Simulation summary

Calculations on TiSnO3 [R3m] with DFT (r2SCAN) yield a volumetric mass density of 5.64 g/cm^3, a formation energy with respect to competing phases of 113 meV per atom and an energy of cohesion of 5.74 eV per atom. Calculations on ordered Ga₀.₅Al₀.₅N [Pmc2₁, No. 26] with r²SCAN+rVV10 yield a volumetric mass density of 4.78 g/cm^3, a formation energy with respect to competing phases of 3 meV per atom and an energy of cohesion of 5.28 eV per atom. With r²SCANh, we obtain for TiAlBiCaO₆ [Pc, No. 7] a net spin moment of 0.0 μB per atom. Calculations on AlBe₃₀CuSe₃₂ [P4̄3m, No. 215] (temperature: 300) with Boltzmann equation in PET-MAD, on a structure that the potential relaxed and DFT didn't yield a direction-averaged lattice thermal conductivity at 300 K from the phonon BTE with a machine-learning interatomic potential of 31.70 W/(m K), a lattice thermal conductivity along the most conductive direction at 300 K from the Boltzmann transport equation with a machine-learned potential of 31.70 W/(m K), a lowest directional lattice thermal conductivity at 300 K from the Boltzmann transport equation with a machine-learning interatomic potential of 31.70 W/(m K), a ratio of maximum to minimum directional lattice thermal conductivity at 300 K from the Boltzmann transport equation with a machine learning interatomic potential of 1.00, an isotopically pure mean κL at 300 K (MLIP, BTE) of 39.99 W/(m K) and a MLIP-BTE average phonon linewidth normalized by frequency at 300 K of 0.27 %. With DFT (r2SCAN), we obtain for NH₄Ga₃F₉ [P6₃mc, No. 186] a reflectance difference between polarizations at 633 nm of 12 points, a mean interband contribution to Im ε between 800 and 2500 nm of 5.6, a volume-normalized absorption cross-section of a small spherical particle in water, averaged over λ = 700–1350 nm of 52.3 μm² per μm³ and a volume-normalized absorption cross-section of a small spherical particle in water, averaged over λ = 400–700 nm of 2.7 μm² per μm³. With DFT (r2SCAN), we obtain for Au₂CaNa₂ [P4₂/mnm, No. 136] a ρ(300 K) of 29 μΩ-cm. Calculations on the α-moly disilicide(110) surface with DFT (r2SCAN) yield a work function of 4.1 eV. In the lab, MoSi2 (I4/mmm) shows a work function of 4.73 eV. Calculations on Re₃MoO₈ [P2, No. 3] with DFT (PBEsol) yield a volumetric mass density of 10.43 g/cm^3, a formation energy with respect to competing phases of -8 meV per atom and a DOS(EF) of 0.31 per eV per atom. Calculations on CsSbTeO₆ [Imma, No. 74] (temperature: 300, bands: hse06, carriers: electrons, doping: 19) with phonons at Γ and the response to a field (r²SCAN) yield a zero-frequency dielectric constant ε(0) given to AMSET of 10.3 and an effective polar-optical-phonon (POP) energy of 45 meV. Calculations on ordered Cs₂Mg₀.₅Zn₂.₅Te₄ [I222, No. 23] with DFT (r2SCAN) yield a ΔHf of -0.9 eV per atom. Calculations on Ba4SnTeS4 [P1] with r²SCAN+rVV10 yield a volumetric mass density of 4.52 g/cm^3 and an energy of cohesion of 4.67 eV per atom. Calculations on NiIr7Si8 [Pm] with DFT (r2SCAN) yield a bulk modulus B0 of 223 GPa. Calculations on Sn₃TeS₅ [I2₁2₁2₁, No. 24] with hybrid DFT (HSE06) yield a calculated band gap of 1.8 eV. Calculations on MAX-phase AlHf₂C with the Boltzmann equation for a metal (on r²SCAN's electron-phonon coupling, with PBEsol's spin-orbit correction) yield an electronic mean free path ℓ at T = 300 K from r²SCAN, with any spin–orbit coupling correction included of 11.0 nm, a resistivity due to phonon scattering at 300 K, calculated with the r2SCAN functional and any correction for spin-orbit interaction of 16.48 μΩ-cm, an electrical resistivity of a square nanowire 8 nm wide at 300 K (r2SCAN, with any SOC correction) of 22.1 μΩ-cm, a Drude transport lifetime τtr at T = 300 K of 16.7 fs, a resistivity anisotropy ρ_max/ρ_min (r2SCAN, with any spin-orbit correction) of 4.36 and a r2SCAN electron-phonon resistivity at 300 K in the lowest-resistivity direction, including any SOC correction of 12.25 μΩ-cm. With hybrid DFT (HSE06), we obtain for ordered Mg₀.₂Zn₀.₈O [P2₁, No. 4] a calculated minimum direct band gap of 3.06 eV. Measurements on Mg0.2Zn0.8O (alloy, Fm-3m) find a smallest direct gap of 4.73 eV (film, abstract says band gap). Calculations on the SnLi₃Ge₂(100) surface [I4₁/a, No. 88] with r²SCAN+rVV10 yield a work function of 3.8 eV. With DFT (PBEsol), we obtain for yttrium dichloride [P6₃/mmc, No. 194] (remark: the magnetic order is undecided) a net spin moment of 0.0 μB per atom. Calculations on the WC-type hafnium monosulfide(101̄0) surface with DFT (r2SCAN) yield a surface energy per unit area of 1.8 J/m2. With DFT (r2SCAN), we obtain for Ga₁₃Sb₈P₅ [I4̄, No. 82] a ΔHf of -0.3 eV per atom. With DFT (r2SCAN), we obtain for NbTaRaSe₄ [Pbcm, No. 57] a lattice thermal conductivity κa at 300 K from r2SCAN BTE calculations of 3.86 W/(m K), a lattice contribution to the thermal conductivity along b at 300 K (Boltzmann transport, r2SCAN meta-GGA) of 1.70 W/(m K), a lattice thermal conductivity along the c axis at 300 K (BTE, r2SCAN) of 3.22 W/(m K), a phonon MFP at 50% of cumulative κL at 300 K from the Boltzmann transport equation with r2SCAN of 31.6 nm, an average lattice thermal conductivity κL at 300 K without isotope scattering (Boltzmann transport equation, r2SCAN) of 2.99 W/(m K) and a Γ_4ph/Γ_total of heat-carrying phonons at 300 K (r2SCAN, BTE) of 4.0 %. Calculations on the ordered CuIn₀.₅Al₀.₅Se₀.₅S₁.₅(011̄) surface [P1, No. 1] with r²SCAN+rVV10 yield a surface energy per unit area of 0.7 J/m2. Calculations on Zn₂CdBeP₄ [Pc, No. 7] with DFT (r2SCAN) yield a calculated band gap of 0.9 eV. Calculations on ilmenite nickel titanium oxide [R3̄, No. 148] with Meep, on r²SCAN+U with the gap of HSE06 yield a wire-grid PER at 193 nm of 34.0 dB and a wire-grid polarizer transmittance at 193 nm of 27 %. With r²SCAN with the gap of HSE06, with independent particles, we obtain for Cu4Ga4Si7P12Se4 [P1] a n_max at 1310 nm of 3.18.